scandium oxide (R3m) | GGA-PBE | mean atomic volume 12.6 Å^3/atom [observed: Sc2O3 (Ia-3): volume = 11.92 Å³/atom (diffraction)]